Calculated properties

- Hf$_2$TiN (hafnium titanium nitride) (No. 71), (100) surface plane, 11.3 Å film: r²SCAN work function 2.85 eV
- FeCo5 (Cmmm): HSE06 magnetic moment 2.07 μB per atom
- SrS$_2$O$_6$ (strontium dithionate) (No. 146), two-dimensional crystal, 1 layer: r²SCAN electron affinity 1.82 eV
- ZrS$_2$I$_2$ (No. 2), neutral missing S atom (site 1 of 2), 30-atom cell: GW (G₀W₀@r2SCAN) theoretical widest gap near the Fermi level 2.501 eV, theoretical gap between filled and empty levels 2.501 eV
- beta-cristobalite-type germanium dioxide (No. 122): PBEsol (remark: doubtful: two programs disagree under PBEsol) refractive index at 193 nm 1.581, extinction coefficient at 193 nm 0.707; vs expt.: GeO2 (phase not stated): refractive index 2.016 (at 589 nm, 6-coordinate polymorph)
- CaMnRuSi$_2$ (calcium manganese ruthenium silicide) (No. 119): HISS density of states within about 0.2 eV of the Fermi level 0.260 states/eV per atom, spin polarisation near the Fermi level -10.10 %, largest spin moment on one atom 3.892 μB
- MgCd3SSe3 (Cm), (010) surface, 4.2 Å film: PBEsol electron affinity 3.67 eV
- intermetallic ScRuPtSn (No. 119): PET-OMat-S (machine-learned potential) elastic constant C44 81.12 GPa, Poisson's ratio (Hill average) 0.300, longitudinal speed of sound in a polycrystal 4.800 km/s, transverse speed of sound in a polycrystal 2.563 km/s, elastic Debye temperature 330.7 K
- MgNiN (magnesium nickel nitride) (No. 123): PBEsol volume 11.4 Å³ per atom
- Hf$_6$C$_3$N$_2$O (No. 2), neutral missing C atom (site 2 of 2), 36-atom cell: SOGGA density of states within about 0.4 eV of the Fermi level 0.282 states/eV per atom
- intermetallic Y$_3$Au$_2$Ag$_3$ (No. 189): PBEsol theoretical band gap 0.00 eV
- BaPd$_3$O$_4$ (barium palladium oxide) (No. 223): PBEsol formation energy -1.11 eV per atom
- Sc$_2$Se$_3$ (scandium(III) selenide), two-dimensional crystal: PBEsol ionization energy 6.22 eV
- LaSO (No. 64): r²SCAN lattice constant a 13.25 Å, lattice constant b 5.945 Å, lattice constant c 5.940 Å, density 5.308 g/cm³, mean distance to the nearest neighbour 2.289 Å, shortest distance between two atoms 2.092 Å; vs expt.: a = 13.215, b = 5.943, c = 5.938 Å (diffraction, on the paper's own axes)
- Sn$_2$GeSi (No. 11), (001) surface plane, 20.9 Å film, hydrogen-capped: PBEsol ionization energy 4.39 eV
- CuSe (copper(II) selenide) (No. 63), Se-site I (4-fold site), 1 in 18: PBEsol lattice constant a 3.903 Å, lattice constant b 7.015 Å, lattice constant c 16.94 Å, mean distance from the doped site to its 4 nearest neighbours 2.644 Å, change in volume per atom 1.516 %